DFT results

## triclinic Ag₁₆Cu₈RuP₇Se₃₂ (P1, #1)
r2SCAN results
formation energy: -0.16 eV per atom

## tetragonal Sc₄NiRh₃ (P4/mmm, #123)
r2SCAN results
shear modulus: 53 GPa
Young's modulus: 142 GPa

## AcBi16Sc15O48 (R3)
r2SCANh results
theoretical band gap: 3.96 eV

## orthorhombic Cs₂AgNbSe₄ (Fddd, #70)
G0W0 with spin-orbit coupling results
theoretical band gap: 3.26 eV

## orthorhombic Ta₄SiTe₄(100) slab (Pbam, #55)
r2SCAN+rVV10 results
remark: perhaps lowered by a distortion
surface energy: 0.17 J/m²

## 2H-CdI₂(0001) slab (P3̄m1, #164), against: CdTe
r2SCAN+rVV10 results
semilocal ionisation energy: 6.59 eV
semilocal electron affinity: 3.84 eV

## CdZn3Te4 (P-43m), interstitial Co
r2SCAN+rVV10 results
binding energy of one added Co atom: -2.66 eV
volume that one added Co atom takes up: 6.3 Å³
change of the cell's net moment with one Co atom added: 1 μB

## rhombohedral ZnPdF₆ (R3̄, #148)
HSE06 results
theoretical least direct gap: 3.87 eV

## 6H-BaRuO₃ (P6₃/mmc, #194)
r2SCAN results
largest atomic moment: 1.15 μB
magnetisation: 0.35 T
size of the spin polarisation at Fermi level: 100 %
lead of parallel spins over the best other order: 15 meV per magnetic atom
experiment: BaRuO3 (3C cubic perovskite, Pm-3m): saturation moment per atom 0.16 μB

## ilmenite-type MgMnO₃
r2SCAN results
bulk modulus: 184 GPa

## triclinic Bi₈MnSb₃S₁₆Br₄ (P1̄, #2)
r2SCAN+rVV10 results
remark: the magnetic order is undecided
net magnetic moment: 0.13 μB per atom

## tetragonal NaAcS₂ (I4₁/amd, #141)
r2SCAN results
bulk modulus: 41 GPa

## Dy2Rh6B (Fm-3m), (110) surface
r2SCAN results
surface energy: 2.20 J/m²

## B20 RuGe (P213)
derived from HSE06, and from the study of doping limits (r2SCAN, against HSE06's band edges) results
span between the two doping limits: 1.85 eV

## hexagonal SmIr₃B₂(101̄1) slab (P6/mmm, #191)
r2SCAN results
adsorption energy of H2O by r2SCAN: -1.04 eV
adsorption energy of NH3 by r2SCAN: -1.25 eV
adsorption energy of H2O less that of NH3 by r2SCAN: 0.213 eV

## CaCu5-type NdPt₅
r2SCAN results
bulk modulus: 201 GPa